| Compound | Space group | Case | observed | Theory | Remark | Vacuum work function [eV] |
|---|---|---|---|---|---|---|
| tetragonal CuO | P4_2/mmc, #131 | (101) face, 10.1 Å slab | CuO (tenorite, C2/c): work function 5.3 eV | PBE+D3(BJ) | - | 5.42 |
| monoclinic W3Ge2Si4 | C2/m, #12 | (110) face, 7.6 Å slab | - | PBE+SOC | - | 4.26 |
| B2 AlRu | Pm-3m, #221 | (110) face, 8.5 Å slab | - | DFT (PBEsol) | - | 4.77 |
| Zr | Fm-3m | (001) surface, 6.7 Å film | Zr (α, P63/mmc): work function 4.05 eV | MS2 | - | 3.82 |
| CaAl2Si2 | - | slab cut parallel to the (11-20) plane, thickness ~8 Å, Y replacing the outermost Ca atoms | - | optB88-vdW | - | 4.11 |
| TaPbPCl | P3m1 | sheet, 1 layer | - | DFT-LDA | doubtful | 4.16 |
| cubic Mg2Sn | - | (110) face, 11.9 Å slab | - | WC | - | 3.86 |
| L12 ScIr3 | - | (111) face, 9.0 Å slab | - | r2SCAN meta-GGA | - | 4.52 |
| monoclinic Sn4Ge3 | C2/m, #12 | (001) face, 12.3 Å slab | - | DFT (PBE) | - | 4.16 |
| Au | Im-3m | (111) surface, 8.4 Å film | Au (Fm-3m): work function 5.5 eV ((111) face, two-photon photoemission) | PBE+D3 | - | 4.91 |
| cubic TiCo | Pm-3m, #221 | (110) face, 10.4 Å slab | - | DFT-LDA | - | 4.32 |
| rutile VO2 | P4_2/mnm, #136 | (100) face, 11.3 Å slab | VO2 (P21/c): work function 4.81 eV | DFT-LDA | - | 6.03 |
| hexagonal Ni2AsBi | P-6m2, #187 | (11-20) face, 5.7 Å slab | - | DFT (PBE) | - | 4.50 |
| TiMoPt2Ni2 | Cm | (010) surface, 6.8 Å film | - | DFT (PBEsol) | - | 4.55 |
| hexagonal Mo3CrN4 | P-6m2, #187 | (11-20) face, 5.6 Å slab | - | DFT-LDA | doubtful | 4.69 |
| NiAl | R-3m | (10-10) surface, 8.7 Å film | NiAl (Pm-3m): work function 4.8 eV (single crystal, (110) face) | DFT (PBE) | - | 4.39 |